With GGA-PBEsol, we obtain for strontium tantalum hydride (SrTaH7) [No. 11] (under 9 GPa) a calculated direct gap E_g,dir of 0.799 eV.
Calculations on C7H12Cl6N6O6 [No. 5] (under 3 GPa) with r²SCAN0 yield a calculated direct gap E_g,dir of 6.242 eV.
Calculations on magnesium indium hafnium oxide (MgIn2HfO6) [No. 148] with vdW-DF3-opt2 yield a calculated direct gap E_g,dir of 2.545 eV.
With HSE12s, we obtain for lead metastannate [No. 148] (using the CaSnO3 cell parameters) a calculated direct gap E_g,dir of 3.363 eV. Experiment gives unstrained PbSnO3 (Fd-3m) a band gap of 2.8 eV (powder, UV-vis diffuse reflectance).
Calculations on C3H9ClPb [No. 11] (under 4 GPa) with rVV10 yield a calculated direct gap E_g,dir of 3.625 eV.
Calculations on NaBrF2 [No. 166] (under 15 GPa) with GLLB-SC yield a calculated direct gap E_g,dir of 1.980 eV.
Calculations on lead tin telluride (PbSn2Te3) [No. 164] with r²SCAN yield a calculated direct gap E_g,dir of 0.441 eV.
Calculations on Be4Zn2Se5Te [No. 156] (under biaxial strain of +1% in the (0001) plane, other dimensions fixed) with PBEsol0 yield a calculated direct gap E_g,dir of 3.430 eV.
With r²SCAN, we obtain for CaPb3Ge2O8 [No. 5] (-0.5% [010] uniaxial strain) a calculated direct gap E_g,dir of 3.417 eV.
With evGW0@r²SCAN, we obtain for Al2Ge2O7 [No. 12] (under 9 GPa) a calculated direct gap E_g,dir of 7.419 eV.
Calculations on PtN2 [Pa-3] (-1.6% biaxial strain in the (001) plane) with LDA yield a calculated direct gap E_g,dir of 1.969 eV.
Calculations on C10H8N2S2 [No. 14] with HSE06+D3 yield a calculated direct gap E_g,dir of 4.005 eV.
Calculations on strontium silver sulfide (SrAg2S2) [No. 141] with HSE yield a calculated direct gap E_g,dir of 3.103 eV and a hole conductivity effective mass (directional harmonic mean) of 0.527 mₑ.
Calculations on Ca2MgO3 [P-3m1] with HSE yield a calculated direct gap E_g,dir of 5.938 eV and a hole conductivity effective mass (directional harmonic mean) of 0.902 mₑ.
Calculations on ScBi3Sb2Te9 [No. 156] with rev-vdW-DF2 yield a calculated direct gap E_g,dir of 0.309 eV.
With MS2, we obtain for yttrium scandium indium nitride (YScInN3) [No. 44] (+1.5% [001] uniaxial strain) a calculated direct gap E_g,dir of 1.726 eV.
Calculations on spinel ZnGa2O4 [Fd-3m] (+0.8% uniaxial strain along [001]) with GGA-PBEsol yield a calculated direct gap E_g,dir of 2.696 eV.
With DD-r²SCANH, we obtain for Lu8O8H7F [No. 160] (under 20 GPa) a calculated direct gap E_g,dir of 5.168 eV.
With r²SCANh, we obtain for Bi4As2Se3 [P-3m1] (+1.5% uniaxial strain along [1-100], other dimensions held) a calculated direct gap E_g,dir of 0.946 eV.
Calculations on SrPb2Te3 [P-3m1] with HSE yield a calculated direct gap E_g,dir of 1.714 eV, a hole conductivity effective mass (directional harmonic mean) of 0.262 mₑ, a Voigt–Reuss–Hill shear modulus of 23.49 GPa, an E_Hill of 58.74 GPa, a second-order elastic constant C11 of 68.39 GPa and a second-order elastic constant C12 of 18.66 GPa.
With r²SCAN, we obtain for barium strontium tantalum oxide (Ba3SrTa2O9) [No. 176] (under 3 GPa) a calculated direct gap E_g,dir of 4.637 eV.
Calculations on wurtzite indium arsenide [No. 186] (+2% [0001] uniaxial strain) with PBE0 yield a calculated direct gap E_g,dir of 0.963 eV. As measured, InAs (wurtzite, P63mc) has a band gap of 0.44 eV (nanostructure, 300 K, polarized photocurrent spectroscopy).
With HSE, we obtain for Hg2MgSTe2 [No. 119] ((110) biaxial strain, ε = +0.5%) a calculated direct gap E_g,dir of 0.940 eV, an energy difference ΔE with respect to the unstrained lattice of 0.194 meV per atom and a ⟨σ_∥⟩ (tension positive) of 0.208 GPa.
With rVV10, we obtain for C8H2F4O4 [No. 12] a calculated direct gap E_g,dir of 3.990 eV.
With SCAN0, we obtain for Li2BaAsP [No. 107] a calculated direct gap E_g,dir of 1.886 eV.
With non-SCC DFTB+LJ (tight binding), we obtain for C10H12N2 [Cc] a calculated direct gap E_g,dir of 3.811 eV.
Calculations on carbon dioxide [No. 166] with HSE06+D3 yield a calculated direct gap E_g,dir of 9.072 eV and a median energy of optical excitations of 11.52 eV.
Calculations on C7F5N [No. 7] with HSE06+D3 yield a calculated direct gap E_g,dir of 4.894 eV.
Calculations on YCu2BiO2Se2 [No. 35] with SCAN0 yield a calculated direct gap E_g,dir of 2.844 eV.
Calculations on Rb3Cs3Cd6AsP5 [P31m] (-2.25% uniaxial strain along [1-100]) with revPBE0 yield a calculated direct gap E_g,dir of 1.474 eV.
Calculations on strontium iodide [No. 166] with HSE06+D3 yield a calculated direct gap E_g,dir of 4.968 eV, a Voigt–Reuss–Hill shear modulus of 4.47 GPa, an E_Hill of 11.40 GPa, a second-order elastic constant C11 of 22.42 GPa, a second-order elastic constant C12 of 6.74 GPa and a second-order elastic constant C13 of 4.45 GPa.
With MGGAC, we obtain for Pb2Hf2ZrO8 [C2/m] a calculated direct gap E_g,dir of 3.951 eV.